ZrSiO4 (I41/amd), +3% biaxial strain in the (110) plane | SevenNet-l3i5 (machine-learned potential) | volume per atom: 11.6 Å^3/atom [measured: unstrained ZrSiO4 (I41/amd): volume = 10.94 Å³/atom (diffraction)]
Y6AsPSe4 (C2/m) | PET-OMAD-S (machine-learned potential) | volume per atom: 22.9 Å^3/atom
Mg₄CuGa (I422, #97) | MS-B86bl | volume per atom: 19.4 Å^3/atom
KLiCdO₂ (C2/m, #12) | DFT-r2SCAN | volume per atom: 15.3 Å^3/atom
Au₄AgIn (C2/m, #12) | OFR2 | volume per atom: 17.7 Å^3/atom
Al₃PAs₂ (Imm2, #44) | GFN1-xTB (tight binding) | volume per atom: 21.5 Å^3/atom
PtCo₃Ge₂ (P4mm, #99) | DFT-PBEsol | volume per atom: 12.8 Å^3/atom
Ti₂HfIn (Cmmm, #65) | DFT-HSE06 | volume per atom: 19.5 Å^3/atom
rock-salt aluminium nitride, -0.5% (111) biaxial strain | DFT-PBEsol | volume per atom: 8.2 Å^3/atom [measured: unstrained AlN (P63mc): volume = 10.43 Å³/atom (diffraction)]
GaMoO₄F (P4/nmm, #129), at a pressure of 12 GPa | SevenNet-0 (machine-learned potential) | volume per atom: 12.3 Å^3/atom
NbRuNiAl (F4̄3m, #216) | DFT-PBEsol | volume per atom: 13.9 Å^3/atom
Y₃GaC (Pm3̄m, #221) | DFT-HSE06 | volume per atom: 22.8 Å^3/atom
BaAu₅ (F4̄3m, #216) | DFT-PBEsol | volume per atom: 20.7 Å^3/atom [measured: BaAu5 (P6/mmm): volume = 21.23 Å³/atom (diffraction)]
AgGaSi₅ (P4/mmm, #123) | DFT-r2SCAN | volume per atom: 16.8 Å^3/atom
V₆IrNi (Pm3̄, #200) | DFT-HSE06 | volume per atom: 12.8 Å^3/atom
NaLiCdTiO₄ (I4̄, #82), +3% (001) biaxial strain | DFT-r2SCAN | volume per atom: 13.3 Å^3/atom
EuAgTeF (P4/nmm) | DFT-PBEsol | volume per atom: 21.1 Å^3/atom
face-centered cubic palladium, +0.8% (110) biaxial strain | AM05 | volume per atom: 14.6 Å^3/atom [measured: unstrained Pd (Fm-3m): volume = 14.71 Å³/atom (diffraction)]
Ti3Zn2Al (Cmmm) | MACE-MPA-0 (machine-learned potential) | volume per atom: 15.8 Å^3/atom
InZn (I41/amd) | vdW-DF-cx | volume per atom: 20.2 Å^3/atom
LiBSe₂ (I4̄2d, #122) | r²SCAN+D3(BJ) | volume per atom: 17.4 Å^3/atom
Hg₂Zn₃S₂Te₃ (R3m, #160), +1% (101̄0) biaxial strain | DFT-HSE06 | volume per atom: 28.0 Å^3/atom
Ni₂Ag₃ (R3̄m, #166) | r²SCAN+rVV10 | volume per atom: 14.5 Å^3/atom
Ca₂AgGa (Fm3̄m, #225) | DFT-r2SCAN | volume per atom: 24.7 Å^3/atom
2H-tungsten disulphide, +3% strain applied along the [112̄0] axis | GFN1-xTB (tight binding) (remark: doubtful: it relaxed to a cell whose proportions differ from the given one's by over 8%) | volume per atom: 17.4 Å^3/atom [measured: unstrained WS2 (P63/mmc): volume = 17.68 Å³/atom (diffraction)]
TiPdPtGa (F4̄3m, #216) | DFT-PBEsol | volume per atom: 14.8 Å^3/atom
Y₂CuIn (Fm3̄m, #225) | MS0 | volume per atom: 24.0 Å^3/atom
CrIr₃ (Pm3̄m, #221) | WC | volume per atom: 13.6 Å^3/atom
KCdF₂Br (P4/mmm, #123) | DFT (LDA) | volume per atom: 20.9 Å^3/atom
Zr₃Al₃Si₂C₄ (P3̄m1, #164) | mBEEF | volume per atom: 13.5 Å^3/atom
TiBiS₂ (P6̄m2, #187) | DFT-PBEsol | volume per atom: 21.0 Å^3/atom
Pd₃Al (I4/mmm, #139) | DFT (LDA) | volume per atom: 14.0 Å^3/atom